{"compound": "tetragonal MgIn3", "space_group": "I4/mmm", "method": "r2SCAN+rVV10", "density of states within about 0.2 eV of the Fermi level [states/eV per atom]": 0.378, "mean Fermi velocity [10⁵ m/s]": 12.90}
{"compound": "hexagonal CdTi4SnC2", "space_group": "P-6m2", "method": "GGA-PBEsol", "resistivity at 300 K [μΩ cm]": 16.5}
{"compound": "rhombohedral Zr2InN", "space_group": "R-3m", "method": "HSE", "volume [Å³/atom]": 17.3}
{"compound": "tetragonal Nb4GaSi", "space_group": "I422", "system": "keeping the Zr4GaSi lattice", "method": "HSE", "density of states within about 0.2 eV of the Fermi level [states/eV per atom]": 0.596}
{"compound": "cubic FeCo2Ga", "space_group": "Fm-3m", "system": "+1.5% strain along [111], no Poisson relaxation", "method": "CHGNet 0.3.0 (machine-learned potential)", "remark": "without LO-TO splitting", "highest zone-center phonon [cm-1]": 148}
{"compound": "cubic IrPtGe", "space_group": "F-43m", "method": "r²SCAN", "remark": "without LO-TO splitting", "highest zone-center phonon [cm-1]": 242}
{"compound": "tetragonal Ir3ZnGa2", "space_group": "P4/mmm", "method": "GGA-PBEsol", "volume [Å³/atom]": 13.6}
{"compound": "tetragonal NiMgZn5", "space_group": "P4/mmm", "method": "mBEEF", "density of states within about 0.2 eV of the Fermi level [states/eV per atom]": 0.346}
{"compound": "cubic Nb3Pd", "space_group": "Pm-3n", "method": "rSCAN", "density of states within about 0.2 eV of the Fermi level [states/eV per atom]": 1.124}
{"compound": "L12 TaIr3", "space_group": "Pm-3m", "system": "at p = 6 GPa", "lab value": "TaIr3 (Pm-3m) at ambient pressure: volume = 14.70 Å³/atom (diffraction)", "method": "rMS-RPBEl", "volume [Å³/atom]": 14.4}
{"compound": "hexagonal NbRuB", "space_group": "P-62m", "method": "GGA-PBEsol", "lowest optical phonon at the zone centre (negative if imaginary) [cm⁻¹]": 169.0}
{"compound": "hexagonal InBiO2", "space_group": "P63/mmc", "method": "GGA-PBEsol", "formation energy [eV/atom]": -1.25}
{"compound": "cubic TiRuRhAl", "space_group": "F-43m", "method": "RPA@r2SCAN", "formation energy [eV/atom]": -0.98}
{"compound": "orthorhombic ordered Mg0.5Zn0.5O", "space_group": "Cmmm", "lab value": "Mg0.5Zn0.5O (alloy): band gap = 4.5 eV (film, metastable solid solution)", "method": "r2SCAN0", "calculated band gap [eV]": 4.79}
{"compound": "monoclinic hafnium oxide", "space_group": "P21/c", "lab value": "thermal conductivity = 1.67 W/(m K) (monoclinic, 311 K)", "method": "GGA-PBEsol", "lowest optical phonon at the zone centre (negative if imaginary) [cm⁻¹]": 118.3, "mean lattice thermal conductivity at 300 K [W/(m K)]": 12.91, "mean lattice thermal conductivity at 300 K with a single isotope of each element [W/(m K)]": 12.96}
{"compound": "monoclinic In2TeS4", "space_group": "C2/m", "system": "(001) in-plane biaxial strain of -0.75%", "method": "RS-DDH", "calculated band gap [eV]": 1.86}
{"compound": "monoclinic ordered GeS0.8Te0.2", "space_group": "C2/m", "method": "HSE", "remark": "doubtful", "hole mass (harmonic mean over directions) [m_e]": 0.062}
{"compound": "tetragonal SrZrO2Se", "space_group": "P4mm", "method": "HSE", "remark": "doubtful", "hole mass (harmonic mean over directions) [m_e]": 0.958}
{"compound": "tetragonal YNb2Ge2", "space_group": "I4/mmm", "method": "rSCAN", "formation energy [eV/atom]": -0.70}
{"compound": "tetragonal ordered InAs0.5Sb0.5", "space_group": "I-42d", "method": "vdW-DF2", "volume [Å³/atom]": 36.1}
{"compound": "NaAgLiSb", "space_group": "P63mc", "method": "GGA-PBEsol", "formation energy [eV/atom]": -0.33}
{"compound": "tetragonal Nb2MoCo", "space_group": "P4/mmm", "method": "DFT-LDA", "magnetic moment [μB/atom]": 0.00}
{"compound": "tetragonal AgAu5Ga2", "space_group": "I4/mmm", "method": "GGA-PBEsol", "remark": "without LO-TO splitting", "highest zone-center phonon [cm-1]": 174}
{"compound": "hexagonal gallium nitride", "system": "+6.75% shear deformation between [11-20] and [1-100]", "lab value": "unstrained GaN (P63mc): band gap = 3.39 eV (300 K)", "method": "HSE", "calculated smallest direct gap [eV]": 2.967}
{"compound": "cubic Sc4PSe3", "space_group": "Pm-3m", "method": "r²SCAN", "lattice constant a [Å]": 5.418, "density [g/cm³]": 4.673, "mean distance to the nearest neighbour [Å]": 2.709, "shortest distance from Se to its first shell of neighbours [Å]": 2.709, "longest distance from Se to its first shell of neighbours [Å]": 2.709}
{"compound": "trigonal ScGe2BiSe5", "space_group": "P3m1", "method": "DFT-LDA", "formation energy [eV/atom]": -0.67}
{"compound": "triclinic Rb2SiSe3", "space_group": "P-1", "method": "GGA-PBEsol", "formation energy [eV/atom]": -0.97}
{"compound": "tetragonal PtTe", "space_group": "P42/mmc", "method": "HSE", "density of states within about 0.2 eV of the Fermi level [states/eV per atom]": 0.034}
{"compound": "KNbO3", "space_group": "Amm2", "system": "+2.25% shear strain between [001] and [100]", "lab value": "unstrained KNbO3 (Amm2): electronic permittivity = 4.69, refractive index = 2.33 (at 633 nm)", "method": "GGA-PBEsol", "lowest optical phonon at the zone centre (negative if imaginary) [cm⁻¹]": 133.6, "mean electronic relative permittivity": 5.493, "long-wavelength refractive index (mean over directions)": 2.344}
{"compound": "layered LiMoO2", "space_group": "R-3m", "system": "at p = 2 GPa", "method": "r²SCAN", "volume [Å³/atom]": 8.8}
{"compound": "cubic HfMn4Zn", "space_group": "F-43m", "method": "GGA-PBEsol", "bulk modulus [GPa]": 222}
{"compound": "orthorhombic ordered BaSn0.5Ge0.5", "space_group": "Amm2", "method": "HSE", "density of states within about 0.2 eV of the Fermi level [states/eV per atom]": 0.267, "mean Fermi velocity [10⁵ m/s]": 3.195, "shear modulus (Hill average) [GPa]": 19.95, "Young's modulus (Hill average) [GPa]": 49.32, "Poisson's ratio (Hill average)": 0.236, "longitudinal speed of sound in a polycrystal [km/s]": 3.303}